We ran HSE06@PBE on the (110) surface of tetragonal LiGaS2 (lithium gallium disulfide) (I-42d) (film 4.0 angstroms in thickness) and found that its theoretical direct gap Eg,dir is 4.315 eV. In experiments on bulk LiGaS2 (Pna21), the band gap is 3.93 eV (300 K, optical absorption).

We ran PBEsol on the (0001) surface of beta-tritin tetranitride (film 5.2 angstroms in thickness) (remark: doubtful: the gap is so narrow that the bands may be crossed or inverted) and found that its theoretical direct gap Eg,dir is 0.218 eV. In the lab, bulk Sn3N4 (γ, spinel, Fd-3m) shows a band gap of 1.6 eV (direct, approximate).

We ran rVV10 on the (010) surface of monoclinic BiSb (bismuth antimonide) (P21/m) (film 11.2 angstroms in thickness) (remark: doubtful: the gap is so narrow that the bands may be crossed or inverted) and found that its theoretical direct gap Eg,dir is 0.099 eV.

When monoclinic W3S5Se (Cm) is calculated with HSE06@PBE, the theoretical direct gap Eg,dir is 2.297 eV.